First-principles data

formula, symmetry, case, theory, remark, result, measured
HfS2, -, "sheet, +1.5% biaxial strain in its plane", PBEsol, -, computed energy band gap 1.27 eV, -
RuRh, C2/m, +0.8% biaxial strain in the (100) plane, PBE, -, computed energy band gap 0.00 eV, -
Ti₃ZrSi₄, "Pm, no. 6", under 8 GPa, PET-OMat-S (machine-learned potential), -, volume per atom 14.9 Å³/atom, -
Y₂PTe₂O, "P3̄m1, no. 164", -, MACE-MPA-0 (machine-learned potential), -, lowest optical-branch frequency at the BZ center (negative for an imaginary mode) 66.47 1/cm, -
alpha-SnS, Pnma, -, rVV10, -, lowest optical-branch frequency at the BZ center (negative for an imaginary mode) 36.19 1/cm, -
LiNa₄Br₅, "I4/mmm, no. 139", -, PET-MAD-S 1.6 (machine-learned potential), without LO-TO splitting, highest-frequency Γ mode without LO–TO splitting 242 1/cm, -
AlIn₃N₄, "R3m, no. 160", biaxially strained by +1.6% in the (0001) plane, GFN1-xTB (tight binding), -, strain energy 3.548 meV/atom; direction-averaged in-plane stress σip (positive for tension) 2.161 GPa, -
FeTa₃S₆, "P6₃22, no. 182", FM spin arrangement, PBE, -, computed energy band gap 0.00 eV, "FeTa3S6 (P6322): band gap = 0 eV (metallic, no gap)"
IrNiGe, Pmn21, -, optB88-vdW, -, volume per atom 13.7 Å³/atom, -
VTiC₂, "R3̄m, no. 166", -, PBEsol, -, density of states within about 0.2 eV of the Fermi energy 0.424 states/eV per atom; average electron speed at the Fermi level 4.024 10⁵ m/s, -
Al₃P₂As, "I4̄m2, no. 119", -, PBE, -, static relative permittivity 10.8, -
FeSi-type RuSi, P213, -, PBE, -, compression modulus 208 GPa, -
Tl₃SbTe₃, "R3m, no. 160", applied [0001]–[112̄0] shear of +2.25%, PBEsol, -, ⟨dNN⟩ 3.012 Å, -
V3PdCu3Mg, P4mm, -, r2SCAN, "doubtful: the average over energy may be far from the value at the Fermi level itself, and can even change the other way", density of states within about 0.2 eV of the Fermi energy 0.536 states/eV per atom, -
AgNaClBr, "R3m, no. 160", biaxially strained by +3% in the (0001) plane, PBE, -, static relative permittivity 12.9, -
PdFe₂Cr₃O₈, "C2/m, no. 12", -, r2SCAN, -, magnetic moment per atom 1.14 μ_B/atom, -
AlGaPSb, "Pmm2, no. 25", -, LDA, -, "shear modulus (VRH average) 38.72 GPa; modulus of elasticity (Hill average) 97.72 GPa; Poisson's ratio νH in the Hill approximation 0.262; theoretical Vickers hardness (Hv, empirical model) 5.847 GPa; isotropic aggregate VP 5.275 km/s", -
CdPbSe₂, "P4mm, no. 99", -, AM05, -, density of states within about 0.2 eV of the Fermi energy 0.167 states/eV per atom; average electron speed at the Fermi level 5.570 10⁵ m/s, -
NiIr₂Sr₃O₉, "P6₃/mmc, no. 194", -, PBE+U, -, volume per atom 13.0 Å³/atom, -
Ru₃LaSi₂, "P6/mmm, no. 191", "+3% [0001] uniaxial strain, lateral dimensions fixed", r2SCAN+SOC, doubtful: it relaxed to a cell whose proportions differ from the given one's by over 8%, density of states within about 0.2 eV of the Fermi energy 0.491 states/eV per atom; strain energy 13.52 meV/atom; uniaxial normal stress (compression negative) 7.533 GPa, -
nitratine (NaNO₃), "R3̄c, no. 167", under 3 GPa, PBE, -, volume per atom 11.9 Å³/atom, "NaNO3 (R-3c) at ambient pressure: volume = 12.48 Å³/atom (293 K, diffraction)"
RbKCa2F6, Fm-3m, -, PBEsol, -, computed energy band gap 6.30 eV, -
GeC, P3m1, -4.5% biaxial strain in the (0001) plane, PBEsol+D3(BJ), -, hole effective mass mh* harmonically averaged over directions 0.483 m₀; strain energy 84.17 meV/atom; direction-averaged in-plane stress σip (positive for tension) -27.20 GPa, -
BaIn4Si3, P4/mmm, -, revPBE, -, density of states within about 0.2 eV of the Fermi energy 0.457 states/eV per atom, -
MgO, -, -, rigid-ion Morse (force field), -, volume per atom 9.5 Å³/atom, "volume = 9.28 Å³/atom (77 K, diffraction)"
BiSnSbTe₄, -, "sheet, biaxially strained in plane by -1%", PBEsol, doubtful, hole effective mass mh* harmonically averaged over directions 0.179 m₀, -
LiAgSe, "P4/mmm, no. 123", -, PBEsol, -, density of states within about 0.2 eV of the Fermi energy 0.177 states/eV per atom; average electron speed at the Fermi level 4.966 10⁵ m/s; elastic modulus C11 38.32 GPa; elastic modulus C12 18.07 GPa; elastic modulus C13 15.63 GPa; elastic modulus C33 195.6 GPa, -
La2ScAlO6, Fm-3m, -, SevenNet-l3i5 (machine-learned potential), -, volume per atom 12.2 Å³/atom, -
Al₄Ni₃Ag, "P4/mmm, no. 123", -, rVV10, -, formation energy from the elements -0.50 eV atom⁻¹, -
NbInS₄, "R3̄m, no. 166", under 5 GPa, PBEsol, doubtful, density of states within about 0.2 eV of the Fermi energy 0.479 states/eV per atom, -
W₂TaHfSi₄, "Pmmm, no. 47", -, PBE, -, density of states within about 0.2 eV of the Fermi energy 0.488 states/eV per atom, -
Ni12Sn3Sb, Pmm2, -, MACE-MPA-0 (machine-learned potential), -, formation energy from the elements -0.17 eV atom⁻¹, -